DFT results

At the HSE06@PBE level, NbTaAg₂O₆ in R3̄ (+2% uniaxial strain along [0001], other dimensions held) shows a computed energy band gap of 3.40 eV. According to DFT-LDA, Ni₂ZnO₄ spinel has a net magnetic moment μ of 0.27 μ_B/atom. According to SevenNet-0 (machine-learned potential), Hg₄S₂SeTe in Pmmm (remark: without LO-TO splitting) has a highest optical phonon frequency at Γ of 154 1/cm. According to PET-OMAD-S (machine-learned potential), Zn₂AsBr in R3m (+1.5% uniaxial strain along [11-20]) has a strain energy of 1.191 meV/atom and a uniaxial stress (tension positive) of 0.970 GPa. At the r²SCAN level, CuFe₄Mn₇O₁₆ in C222 shows a max. atomic spin moment m_s of 4.370 μ_B. At the PBE+D3 level, MgZnBr4 in Cmmm shows a formation energy of -1.25 eV/atom. According to DFT-LDA, TaScLa₂ in Pmm2 has a V/N of 24.4 Å³ per atom. According to MACE-MPA-0 (machine-learned potential), Pb2SnZr3O9 in P4/mmm has a lowest zone-centre optic mode frequency (negative when imaginary) of -165.4 1/cm. At the GGA-PBEsol level, ordered Si₁.₅Ge₁.₅N₄ in R3 (+4.5% uniaxial strain along [0001], other dimensions held) shows a strain energy of 27.66 meV/atom and a uniaxial stress (tension positive) of 18.79 GPa. According to GGA-PBE, ordered PbS₀.₇₅Se₀.₂₅ in R3̄m (-2.4% uniaxial strain along [0001], other dimensions held) has a lowest zone-centre optic mode frequency (negative when imaginary) of 36.20 1/cm. As measured, GeO2 (rutile, P42/mnm) at ambient pressure has a band gap of 4.68 eV (10 K, optical absorption). At the TPSS level, rutile GeO₂ in P4₂/mnm (at 12 GPa) shows a computed lowest direct bandgap of 1.847 eV. At the SevenNet-0 (machine-learned potential) level, AlBe in P6̄m2 (at 8 GPa) shows a V/N of 12.0 Å³ per atom.